DFT results

Mn8Ti3Zr(10-11) surface (#156), NM calculation / DFT (PBEsol) / surface energy 3.3 J/m2
2H-BaMnO3 (#194) / r2SCAN meta-GGA / spin polarisation of a current along its best direction 0.00 % / largest altermagnetic splitting 0.00 eV / mean altermagnetic splitting 0.000 eV / lead of the best altermagnetic order over the best other -1.6 meV per magnetic atom
Al2MnPd2 (#107) / r2SCAN meta-GGA / net moment 0.0 μB/atom
Fe2NbRu2Sn2Zr (#115) / r2SCAN+rVV10 / energy of formation -0.3 eV/atom
F7PbY (#4) / r2SCAN meta-GGA / mean voltage with Li down to 1.5 V 3.76 V / capacity for Li down to 1.5 V 250 mAh/g / change of volume with Li down to 1.5 V 7 %
MnP2SZr (#57), NM calculation / r2SCAN+rVV10 / density 5.34 g/cm³ / cohesive energy 4.66 eV/atom / states at Fermi level 0.519 per eV per atom
MoNSn (#129) / r2SCAN+rVV10 / density 7.42 g/cm³ / energy above competing phases 515 meV/atom / cohesive energy 4.65 eV/atom / states at Fermi level 0.47 per eV per atom
NaBe4N3 (Cmcm) / r2SCAN meta-GGA / shear modulus 109 GPa / Young's modulus 269 GPa
SiU3 (#194) / r2SCAN meta-GGA / energy of formation -0.1 eV/atom; vs measured: SiU3 (I4/mcm): formation enthalpy = -105 kJ/mol (at 298 K, by calorimetry)
MnO (#29) / r2SCAN+U / density 4.35 g/cm³ / energy above competing phases 23 meV/atom; vs measured: MnO (manganosite, Fm-3m): density = 5.36 g/cm³
Li3CaTeI3 (Pm) / r2SCAN meta-GGA / density 3.51 g/cm³ / energy above competing phases 52 meV/atom / cohesive energy 3.08 eV/atom
FeGaNi3O8Tc (#160) / r2SCAN+U / energy of formation -1.6 eV/atom
GeMnO4 (#109) / HSE06 hybrid DFT / calculated band gap 2.5 eV
Cr3Si4Y2 (#63), double counting: fixed, bands: pbesol, kelvin: 600 / PBEsol+DMFT at 600 K with a fixed double counting, paramagnetic / paramagnet's gap by DMFT 0.0 eV / paramagnet's largest lasting local moment along one axis by DMFT 2.88 μB / largest instantaneous local moment along one axis by DMFT 3.32 μB
Ag2Be2S5Sn (#10) / r2SCAN+rVV10 / density 4.71 g/cm³ / energy above competing phases 143 meV/atom / cohesive energy 3.85 eV/atom
Mg6As (R-3) / r2SCAN meta-GGA / net moment 0.0 μB/atom
CF7Y (#14) / r2SCAN+rVV10 / volume 11 Å³/atom
Sr3Te5W (#47) / r2SCAN meta-GGA (remark: the magnetic order is undecided) / net moment 0.0 μB/atom
Br3CCs4N(31-42) surface (#160) / r2SCAN meta-GGA / surface energy 0.1 J/m2
O2Zn (#205) / r2SCAN meta-GGA / volume 10 Å³/atom
Sc2VCr2Ge4 (Pnma) / r2SCAN meta-GGA / shear modulus 69 GPa / Young's modulus 166 GPa
Cr3Ga5Sr (#129) / r2SCAN meta-GGA / density 6.10 g/cm³ / energy above competing phases 94 meV/atom / cohesive energy 3.14 eV/atom / states at Fermi level 0.34 per eV per atom
C3I2Sr3 (#63) / diffusion Monte Carlo on cohesion (with LDA's fixed nodes) / cohesive energy by diffusion Monte Carlo 4.67 eV per atom
AlBi2O5 (#9) / r2SCAN+rVV10 / net moment 0.0 μB/atom